DFT results

Co2PtNi8(001) surface (#12) (thickness t = 16.1 Å) was studied in PET-OMat-S (machine-learned potential), where its surface energy equals 2.60 J m⁻².
Within r2SCAN+D3(BJ)+SOC, La_Sc in Sc3O (#167) (1-in-24 replacement) is found to have an electronic density of states near the Fermi level (within about 0.4 eV) of 1.000 states/eV per atom.
Within HSEsol, NiCu8Ga6(10-11) surface (#148) (thickness t = 11.0 Å) is found to have a work function of 4.60 eV.
Within r2SCAN+D3(BJ)-ATM, Zr_Bi (site 4 of 5) in Bi5SbTe9 (#156) (1-in-15 replacement) is found to have a substitution energy E_sub of -1.35 eV.
Within HISS, NaLiZnSe2(110) surface (#12) (thickness t = 11.4 Å) is found to have a calculated direct band gap of 3.222 eV.
Pb4SnSe2Te3(010) surface (#8) (thickness t = 6.7 Å) was studied in PBEsol, where its surface energy equals 0.46 J m⁻².
The (11-20) surface of InAl3P3Sb (R3m) (4.1 Å film) was studied in HSEsol, where its electron affinity equals 3.52 eV.
Within mBEEF, Y substituting for La in orthorhombic LaGaO3 (Pnma) (1 in 8) is found to have a calculated largest Eg near the Fermi energy of 4.302 eV and a calculated gap between the highest occupied and lowest unoccupied levels of 4.302 eV. As measured, undoped LaGaO3 (Pnma) has a band gap of 4.4 eV.
Within PBEsol, Ca6Sn2NF (#225) is found to have a median optical transition energy of 1.914 eV.
Within LDA, the (100) surface of YScGa (P4/nmm) (6.4 Å film) (remark: doubtful: it includes the strain energy of another functional's geometry) is found to have a surface energy of 1.41 J m⁻².
Zr4Ta2C5(010) surface (#12) (thickness t = 9.7 Å) was studied in r2SCAN, where its surface energy equals 3.95 J m⁻².
Hf_Nb (site 2 of 2) in NbRh (#51) (1-in-12 replacement) was studied in HSE06 (remark: doubtful: the cells may differ in a second way, such as a distortion that only some of them made, so their differences needn't come from the stated change), where its substitution energy E_sub equals -1.24 eV.